{"compound": "orthorhombic NaLiFeO₂", "space_group": "Cmc2₁", "method": "PBE+U", "maximum atom-resolved spin moment [Bohr magnetons]": 3.710}
{"compound": "hexagonal CrNiAs", "space_group": "P6̄2m", "experiment": "ordered moment 1.25 μB (powder, for Cr, neutron diffraction)", "method": "r2SCAN", "maximum atom-resolved spin moment [Bohr magnetons]": 3.177}